Computed values

We ran HSE06 on ordered FrCl0.25Br0.75 in No. 221 and found that its volume per atom is 51.1 Å3/atom. In experiments on unstrained GeO2 (P42/mnm), the volume is 9.26 Å³/atom (diffraction). When alpha-cristobalite GeO2 ((110) in-plane biaxial strain of +1%) is calculated with r²SCAN, the volume per atom is 14.9 Å3/atom. When AgCNO in No. 63 ((010) in-plane biaxial strain of -0.8%) is calculated with rVV10, the volume per atom is 15.2 Å3/atom. We ran r2SCAN+D3(BJ) on SrCuO2 in Cmcm and found that its volume per atom is 14.0 Å3/atom. We ran PET-MAD-S 1.6 (machine-learned potential) on In2O8SbW in No. 65 and found that its volume per atom is 12.3 Å3/atom. When double perovskite GeLa2MgO6 is calculated with HSE12+SOC, the volume per atom is 11.6 Å3/atom. When Co3Ge in No. 221 is calculated with PET-OMat-S (machine-learned potential), the volume per atom is 11.4 Å3/atom. When CaLaMg4 in No. 71 is calculated with vdW-DF2, the volume per atom is 29.8 Å3/atom. When CaCs2Te2 in No. 72 is calculated with optB88-vdW, the volume per atom is 50.0 Å3/atom. We ran r2SCAN+D3(BJ) on GeO3Zn in No. 2 and found that its volume per atom is 13.3 Å3/atom. When WC-type HfS is calculated with HSE06, the volume per atom is 17.0 Å3/atom. Experiment gives unstrained Bi2O5Se (Aem2) a volume of 15.91 Å³/atom (293 K, diffraction). We ran rVV10 on α-Bi2O5Se in No. 39 ((100) in-plane biaxial strain of -1.6%) and found that its volume per atom is 16.1 Å3/atom.